Simulation summary

Task: estimate the rev-vdW-DF2 result for orthorhombic GeS in Pnma.
Answer: atomic volume 20.9 Å3/atom
Experimentally, it has a volume of 20.54 Å³/atom (diffraction).

Task: estimate the DFT (PBEsol) result for Pd6Ge2Si in P-6, hexagonal (under biaxial strain of +1.5% in the (0001) plane).
Answer: atomic volume 14.5 Å3/atom

Q: What does PET-OMat-S+D3(BJ) (machine-learned potential) give for ordered MoS1.25Se0.75 in P3m1, trigonal?
A: The atomic volume is 18.3 Å3/atom.

Task: estimate the PET-OMAD-S (machine-learned potential) result for SrBaHf2O6 in P4/mmm.
Answer: atomic volume 14.0 Å3/atom

Q: What does DFT (PBE) give for Al2CS in R-3m, rhombohedral (ε_[1-100] = +1%, uniaxial)?
A: The atomic volume is 12.3 Å3/atom.

Q: What does PET-OMAD-S (machine-learned potential) give for TiNbCN in P4/mmm?
A: The atomic volume is 10.2 Å3/atom.

Q: What does DFT (PBE) give for magnesium tin oxide (Mg2SnO3) in Immm, orthorhombic?
A: The atomic volume is 12.2 Å3/atom.

Task: estimate the DFT (PBE) result for the Ti-Ta-Al compound TiTaAl6 in Cmmm, orthorhombic (under biaxial strain of +3% in the (010) plane).
Answer: atomic volume 16.7 Å3/atom

Task: estimate the rigid-ion Morse (force field) result for ordered Sn0.5Si0.5O2 in Pmma, orthorhombic.
Answer: atomic volume 22.4 Å3/atom

Task: estimate the PET-MAD-S 1.6 (machine-learned potential) result for Ba4BiAsSb2O12 in I4/mmm (+1% uniaxial strain along [001]).
Answer: atomic volume 15.0 Å3/atom

Q: What does DFT (PBEsol) give for cadmium selenide (CdSe) in P63mc, hexagonal?
A: The atomic volume is 28.3 Å3/atom.

Q: What does CHGNet 0.3.0 (machine-learned potential) give for the Ag-In-Sn compound Ag6InSn in Pmm2, orthorhombic (under biaxial strain of +0.5% in the (100) plane)?
A: The atomic volume is 20.2 Å3/atom.

Q: What does r2SCAN+D3(BJ) give for yttrium scandium gallium nitride (YSc2Ga2N5) in Imm2, orthorhombic (ε_[001] = +0.8%, uniaxial)?
A: The atomic volume is 11.3 Å3/atom.

Q: What does DFT (PBE) give for the Mn-Fe-Co-Ni compound MnFeCoNi in P2/m, monoclinic (under biaxial strain of -1.5% in the (001) plane)?
A: The atomic volume is 10.8 Å3/atom.

Task: estimate the MACE-MPA-0+D3(BJ) (machine-learned potential) result for indium gallium aluminum selenide (InGa2AlSe6) in Cm, monoclinic (remark: doubtful: it relaxed to a cell whose proportions differ from the given one's by over 8%).
Answer: atomic volume 23.5 Å3/atom

Task: estimate the PET-OMAD-S (machine-learned potential) result for HfSi2N4 in P21/m, monoclinic.
Answer: atomic volume 12.2 Å3/atom

Task: estimate the DFT (r2SCAN) result for face-centered cubic Sb.
Answer: atomic volume 27.2 Å3/atom
Experimentally, Sb (Fm-3m) has a volume of 24.49 Å³/atom (diffraction).

Q: What does MACE-MPA-0 (machine-learned potential) give for zirconium aluminum nitride (Zr2AlN3) in I4/mmm, tetragonal?
A: The atomic volume is 11.4 Å3/atom.

Task: estimate the PBE+D3(BJ) result for B4N3Sb in Imm2, orthorhombic.
Answer: atomic volume 13.4 Å3/atom

Q: What does revPBE give for vanadium niobium carbide (VNbC2) in P-6m2, hexagonal?
A: The atomic volume is 10.3 Å3/atom.

Task: estimate the PBE+D3 result for In2Ga2PSbAs2 in C2, monoclinic (6 GPa).
Answer: atomic volume 24.6 Å3/atom

Task: estimate the DFT (PBE) result for HfZrSi2O8 in I-4m2, tetragonal (under biaxial strain of -0.8% in the (001) plane).
Answer: atomic volume 11.0 Å3/atom

Q: What does DFT (PBEsol) give for ordered CdSe0.8Te0.2 in C2/m, monoclinic?
A: The atomic volume is 23.1 Å3/atom.

Task: estimate the DFT (LDA) result for zirconium tantalum silicide (ZrTa3Si4) in Pmm2, orthorhombic.
Answer: atomic volume 15.9 Å3/atom